First-principles data

formula  space group  case  theory  volume [Å³ per atom]  experiment
AlPdZrLi  P4/nmm  -  PET-OMat-S (machine-learned potential)  16.4  -
Ta₂Si (ditantalum silicide)  I4/mmm  -  hybrid DFT (HSE06)  16.4  -
Ca3Cu2Cd2P4  P-3m1  -  PET-OMAD-S (machine-learned potential)  19.4  -
SnTiMg₄O₈  P1̄  -1% biaxial strain parallel to (001)  DFT (PBEsol)  12.0  -
Sr₃Ga₃Ge₂TaO₁₄  P321  -  DFT (r2SCAN)  13.6  -
Ga₅CoY  P4/mmm  -  DFT (LDA)  16.1  -
YbRbO₂  R3̄m  -  DFT (r2SCAN)  16.2  volume 16.15 Å³/atom (diffraction)
Ni₃CuBa₂P₈  P4̄m2  under uniaxial strain of -2.4% in the [110] direction  DFT (r2SCAN)  17.6  -